According to GGA-PBE, a (0001) slab of Co2Fe (approx. thickness: 12 Å, orientation: {111} (parent cubic basis), substitution: Ir for outermost Co) has a magnetic moment per atom of 1.24 μ_B/atom.

According to GGA-PBE, Au4V [I4/m] has a magnetic moment per atom of 0.40 μ_B/atom. Measurements on Au4V (I4/m) find a saturation moment per atom of 0.2 μB (approximate, one of several experimental values).

According to GGA-PBEsol, the (111) surface of Fe [Fm-3m] (5.9 Å film) has a magnetic moment per atom of 1.00 μ_B/atom.

At the GGA-PBE level, the (001) surface of B20 MnSi [P213] (t_film = 9.1 Å) shows a magnetic moment per atom of 0.78 μ_B/atom.

According to GGA-PBE, Rh2CoO4 [Fd-3m] has a magnetic moment per atom of 0.43 μ_B/atom.

According to GGA-PBEsol, the (010) surface of NiFe3 [Cmmm] (t_film = 3.9 Å) (remark: doubtful) has a magnetic moment per atom of 2.24 μ_B/atom.

According to DFT-LDA, Ni12Ge2AlSi [I4/mmm] has a magnetic moment per atom of 0.00 μ_B/atom.

At the GGA-PBEsol level, CoNiIn2 [P4/mmm] shows a magnetic moment per atom of 0.18 μ_B/atom.

According to r²SCAN, CrSiTe3 [R-3] has a magnetic moment per atom of 0.60 μ_B/atom. In experiments on CrSiTe3 (R-3), the saturation moment per atom is 0.572 μB (single crystal, 2 K, SQUID magnetometry).

At the GGA-PBEsol level, the (11-20) surface of PdFe [R-3m] (t_film = 6.7 Å) shows a magnetic moment per atom of 1.66 μ_B/atom.

According to r²SCAN, ZnNi3O4 [Pm-3m] (remark: not the ground state) has a magnetic moment per atom of 0.75 μ_B/atom.

At the GGA-PBEsol level, the (100) surface of Al3CuPr [I4mm] (t_film = 4.2 Å) shows a magnetic moment per atom of 0.45 μ_B/atom.

According to GGA-PBE, the (110) surface of AlZnMn2 [P4/mmm] (t_film = 5.7 Å) has a magnetic moment per atom of 1.45 μ_B/atom.

At the RPBE level, the (100) surface of AlFeF5 [Immm] (t_film = 5.4 Å) shows a magnetic moment per atom of 0.57 μ_B/atom.

At the GGA-PBE level, the (11-20) surface of NiCo2Fe3 [P-3m1] (t_film = 4.0 Å) shows a magnetic moment per atom of 2.15 μ_B/atom.

At the GGA-PBEsol level, Ga2MnTi [Pmmm] shows a magnetic moment per atom of 0.56 μ_B/atom.

According to GGA-PBEsol, CoRh [R-3m] has a magnetic moment per atom of 1.04 μ_B/atom.

At the revPBE level, a (110) film of NiAl (about 12 Å thick, with Fe for the outermost Al) shows a magnetic moment per atom of 0.60 μ_B/atom.

According to GGA-PBE, the (110) surface of full-Heusler Co2VSi (t_film = 6.0 Å) has a magnetic moment per atom of 0.06 μ_B/atom.

According to PW91, a (100) slab of Fe3C (ca. 8 Å thick) has a magnetic moment per atom of 1.50 μ_B/atom.

At the GGA-PBEsol level, the (100) surface of MnCsP [P4/nmm] (t_film = 7.6 Å) shows a magnetic moment per atom of 0.71 μ_B/atom.

According to GGA-PBEsol, a (0001) film of Al (about 12 Å thick, with Co for the outermost Al) has a magnetic moment per atom of 0.45 μ_B/atom.

According to DFT-LDA, the (001) surface of MnFe2CoNi2 [P2/m] (6.1 Å film) has a magnetic moment per atom of 1.99 μ_B/atom.

At the GGA-PBEsol level, the (110) surface of CoFe2Mn [P4mm] (t_film = 3.9 Å) shows a magnetic moment per atom of 2.64 μ_B/atom.